| Crystal | Symmetry | System | observed | Method | Remark | Result |
|---|---|---|---|---|---|---|
| Ga4NP2As | Cm | - | - | HSE06 | - | computed smallest direct gap 0.459 eV |
| L10 NiPt | P4/mmm | -1.2% biaxial strain in the (100) plane | unstrained Pt0.5Ni0.5 (alloy, disordered fcc, Fm-3m): band gap = 0 eV (a metal, no gap) | LDA | - | computed band gap 0.00 eV |
| Hf2OsIn | P4/mmm | - | - | LDA | - | energy of formation -0.42 eV per atom |
| V4Mo3Ru | P4/mmm | - | - | PBEsol | - | volume 13.8 Å³ per atom |
| Zn4SSe3 | Amm2 | - | - | PBEsol | - | energy of formation -0.69 eV per atom |
| CoCuAl2 | I4/mmm | -2% uniaxial strain along [110] | - | r2SCAN | - | density of states within about 0.2 eV of the Fermi level 0.464 states/eV per atom; energy relative to the unstrained cell 2.314 meV/atom; uniaxial stress, positive in tension -2.897 GPa |
| VFe2 | I4/mmm | - | - | LDA | - | density of states within about 0.2 eV of the Fermi level 0.841 states/eV per atom; mean Fermi velocity 2.987 10⁵ m/s; spin polarisation near the Fermi level -0.97 %; largest spin moment on one atom 1.687 μB |
| AgGa4AlSe8 | P-42m | on the lattice of AgIn4AlSe8 | - | PBEsol | - | computed smallest direct gap 0.369 eV |
| In3AlP2Sb2 | P3m1 | - | - | r2SCAN | - | lattice constant a 4.312 Å; lattice constant c 14.31 Å; density 4.878 g/cm³; mean distance to the nearest neighbour 2.590 Å; shortest distance from In to its first shell of neighbours 2.564 Å; longest distance from In to its first shell of neighbours 2.833 Å |
| Al8As3Sb5 | R3m | at 2 GPa | - | PBEsol | - | volume 26.0 Å³ per atom |
| BiN2F5 | Immm | +3% biaxial strain in the (100) plane | - | G0W0+BSE | - | binding energy of the lowest direct exciton 3.815 eV; energy of the lowest bright exciton 3.684 eV; refractive index at 589 nm with excitons 1.433 |
| 2H-BaNiO3 | P63/mmc | +1% biaxial strain in the (11-20) plane | unstrained BaNiO3 (P63/mmc): volume = 13.20 Å³/atom (diffraction) | r2SCAN | - | volume 13.4 Å³ per atom |
| Cu3As2O8 | P-1 | - | Cu3As2O8 (P21/c): volume = 11.89 Å³/atom (diffraction) | r2SCAN | not the ground state | volume 11.8 Å³ per atom |
| Mo4Rh8Co3Ni | Cm | +2% biaxial strain in the (010) plane, other dimensions held | - | PBEsol | - | mean distance to the nearest neighbour 2.613 Å; shortest distance from Mo to its first shell of neighbours 2.593 Å; longest distance from Mo to its first shell of neighbours 2.811 Å |
| molybdenum hexafluoride (MoF6) | Im-3m | at 6 GPa | - | vdW-DF2 | - | computed band gap 3.87 eV |
| Rb2BaSiSe4 | I-42m | - | - | r2SCAN | - | energy of formation -1.33 eV per atom |